Computed values

CaMg2AsBi [P3m1] by PET-OMat-S+D3(BJ) (machine-learned potential) (remark: without LO-TO splitting) → highest Γ-point phonon frequency 264 cm^-1
sodium thioantimonate [I-43m, No. 217] by PBEsol (remark: without LO-TO splitting) → highest Γ-point phonon frequency 370 cm^-1
LiHV2O6 [R3, No. 146] by PBE (remark: without LO-TO splitting) → highest Γ-point phonon frequency 1209 cm^-1
HgCdTe2 [P6_3mc, No. 186], lattice parameters set to HgZnTe2 values by MACE-MPA-0 (machine-learned potential) (remark: without LO-TO splitting) → highest Γ-point phonon frequency 165 cm^-1
Al7P6As [Cm, No. 8] by PBEsol (remark: without LO-TO splitting) → highest Γ-point phonon frequency 437 cm^-1
CaMgH4 [P2_1/m, No. 11] by PET-OMat-S (machine-learned potential) (remark: without LO-TO splitting) → highest Γ-point phonon frequency 1390 cm^-1
silicon carbide [P-6m2, No. 187], +3.6% biaxial strain parallel to (0001) by GFN1-xTB (tight binding) (remark: without LO-TO splitting) → highest Γ-point phonon frequency 711 cm^-1 [observed: unstrained SiC (3-layer polytype, F-43m): highest zone-centre phonon = 795 cm⁻¹ (Raman)]
Ni3Pd [Fm-3m, No. 225] by PBE (remark: without LO-TO splitting) → highest Γ-point phonon frequency 226 cm^-1
Sr2NF [R-3m] by PBE (remark: without LO-TO splitting) → highest Γ-point phonon frequency 414 cm^-1
In2AlP3 [I-4m2, No. 119] by GFN1-xTB (tight binding) (remark: without LO-TO splitting) → highest Γ-point phonon frequency 365 cm^-1
TiNiGeSi [Pmn2_1, No. 31] by SevenNet-0 (machine-learned potential) (remark: without LO-TO splitting) → highest Γ-point phonon frequency 342 cm^-1
Tl2ClI [Amm2, No. 38], uniaxially strained by -4.5% along [100] by MACE-MPA-0 (machine-learned potential) (remark: without LO-TO splitting) → highest Γ-point phonon frequency 117 cm^-1